revPBE run on GeSi5 [Imm2] finished: average volume per atom = 21.2 Å3/atom
PBE run on Li2TaNbO6 [C2], +0.5% uniaxial strain along [010] finished: average volume per atom = 12.6 Å3/atom
rev-vdW-DF2 run on WMoS2Te2 [Cm], +1.5% biaxial strain in the (100) plane finished: average volume per atom = 22.7 Å3/atom
PET-OMat-S (machine-learned potential) run on ScTiN2 [R-3m] finished: average volume per atom = 10.4 Å3/atom
PET-MAD-S 1.6 (machine-learned potential) run on C4 Mo1 Si3 [P3m1, #156] finished: average volume per atom = 10.9 Å3/atom
rigid-ion Morse (force field) run on Ge1 O6 Si2 [C222, #21] finished: average volume per atom = 14.9 Å3/atom
r2SCAN run on Bi1 Hf1 Li1 O6 Sn1 [F-43m, #216], under an applied pressure of 9 GPa finished: average volume per atom = 12.6 Å3/atom
r2SCAN run on Al1 O8 Sr4 V1 [C2/m, #12] finished: average volume per atom = 12.9 Å3/atom
PBE+D3(BJ) run on 1T-HfS2 [P-3m1], -1% uniaxial strain along [11-20] finished: average volume per atom = 21.4 Å3/atom
rev-vdW-DF2 run on rock-salt HfN [Fm-3m] finished: average volume per atom = 11.5 Å3/atom [experiment: volume 11.53 Å³/atom (diffraction)]
PET-OMat-S (machine-learned potential) run on Al1 Hf2 O8 V1 [I-4, #82], ε_biax = +1.2% in the (001) plane finished: average volume per atom = 10.6 Å3/atom
MACE-MPA-0+D3(BJ) (machine-learned potential) run on As2 In7 N2 P3 [Cm, #8], ε_biax = -1% in the (010) plane finished: average volume per atom = 22.8 Å3/atom
MACE-MPA-0+D3(BJ) (machine-learned potential) run on Cd1 Mg1 O4 Sn2 [Pm, #6] finished: average volume per atom = 16.3 Å3/atom
PET-OMat-S (machine-learned potential) run on B3 Ga1 Sb4 [Amm2, #38] finished: average volume per atom = 21.1 Å3/atom
PBEsol run on minrecordite CaZnC2O6 finished: average volume per atom = 10.7 Å3/atom
LDA run on Co1 Fe1 Mn2 [Pmm2, #25] (remark: doubtful) finished: average volume per atom = 9.8 Å3/atom